* HfZr2N3 [Immm], +2% biaxial strain in the (100) plane: GGA-PBE density of states within about 0.2 eV of the Fermi level 0.332 states/eV per atom
* B1 cadmium(II) oxide: CHGNet 0.3.0 (machine-learned potential) volume 13.6 Å³/atom [measured: volume = 12.95 Å³/atom (diffraction)]